Computed values

When the (102) surface of Cu3AsS4 (space group I-42m) is calculated with r²SCAN, the surface energy σ is 0.35 J m⁻².
When the (001) surface of Cu2TaNiTe4 (space group Fmm2) is calculated with learned potential, on a structure that it relaxed and DFT didn't, the CO adsorption energy from a machine learning potential (structure relaxed with that potential, not DFT) is -1.65 eV.
We ran r2SCAN+U on Ca11Co8PdGe12O48 (space group C2, monoclinic) and found that its modulus of rigidity is 67 GPa and its modulus of elasticity is 174 GPa.
We ran r²SCAN on Rb2TlSbO3 (space group P213) and found that its atomic volume is 23.8 Å³/atom.
We ran r2SCAN+rVV10 on hcp Au (space group P63/mmc) and found that its calculated density is 18.96 g/cm³, its formation energy with respect to competing phases is 4 meV atom⁻¹, its E_coh is 3.81 eV/atom and its density of states at the Fermi energy is 0.28 per eV per atom. As measured, Au (Fm-3m) has a cohesive energy of 3.82 eV per atom (heat of atomization). As measured, Au (fc cubic, Fm-3m) has a density of 19.3 g/cm³ (293 K).
When Ba4P2S (space group I-42d) is calculated with r²SCAN, the calculated density is 4.61 g/cm³, the formation energy with respect to competing phases is -25 meV atom⁻¹ and the E_coh is 4.16 eV/atom.
When Ir2PbSn3Ge2 (space group P2_1, monoclinic) is calculated with r²SCAN, the atomic volume is 21.6 Å³/atom.
When Ba11Ga9C60 (space group Cm, monoclinic) is calculated with r2SCAN+rVV10, the net magnetization is 0.00 μB per atom.
We ran the study of a defect (r2SCAN+rVV10, against HSE06's band edges, with one trapped carrier's self-interaction removed) on a substitutional P impurity at the S site in Mg18GeSe6S13 (space group R3, rhombohedral) and found that its defect formation energy for a midgap Fermi level, minimized over the allowed atomic chemical potentials is 1.26 eV.
We ran optB86b-vdW on SnO (space group Cmcm, orthorhombic) and found that its atomic volume is 21.3 Å³/atom. Measurements on SnO (P4/nmm) find a volume of 18.13 Å³/atom (296 K, diffraction).
We ran r²SCAN on Ba2MnPd2 (space group P-3m1, trigonal) and found that its formation energy from the elements is -0.45 eV/atom.
We ran r2SCAN+rVV10 on KZnHTe (space group P6_3mc, hexagonal) and found that its bulk modulus B_0 is 29 GPa.
When MgIr2Al (space group P4/mmm) is calculated with r²SCAN, the bulk modulus B_0 is 196 GPa.
When Y3Si6N11 (space group P4bm, tetragonal) is calculated with r²SCAN, the calculated density is 4.12 g/cm³, the formation energy with respect to competing phases is -44 meV atom⁻¹ and the E_coh is 6.19 eV/atom.
We ran r2SCAN+rVV10 on CsMo30Sb12P24 (space group Pmm2) and found that its formation energy from the elements is -0.50 eV/atom.
We ran HSE06+D3 on ScSbS3 (space group Pnma, orthorhombic) and found that its net magnetization is 0.00 μB per atom.
When CoPd (space group R-3m, rhombohedral) is calculated with r²SCAN, the atomic volume is 13.1 Å³/atom.
We ran GGA-PBEsol on PdAl3 (space group Cmcm, orthorhombic) and found that its net magnetization is 0.00 μB per atom.
We ran r2SCAN+rVV10 on CdAl2S4 (space group I-42m, tetragonal) and found that its atomic volume is 22.0 Å³/atom. Experiment gives CdAl2S4 (I-4) a volume of 22.82 Å³/atom (diffraction).
We ran r²SCAN on the (20-1) surface of KTh2(PO4)3 (space group C2/c, monoclinic) and found that its E_vac − E_VBM is 7.24 eV.
We ran r²SCAN on Co5AlTe2 (space group I4/mmm) (remark: the magnetic order is undecided) and found that its net magnetization is 0.83 μB per atom.
We ran r2SCAN+rVV10 on KYHgTe3 (space group Cmcm, orthorhombic) and found that its bulk modulus B_0 is 24 GPa.
When BaSr2GeO5 (space group I4/mcm) is calculated with HSE, the theoretical E_gap is 4.40 eV.
When the (021) surface of Co3SbTe2 (space group Cmcm) is calculated with r²SCAN, the surface energy σ is 0.58 J m⁻².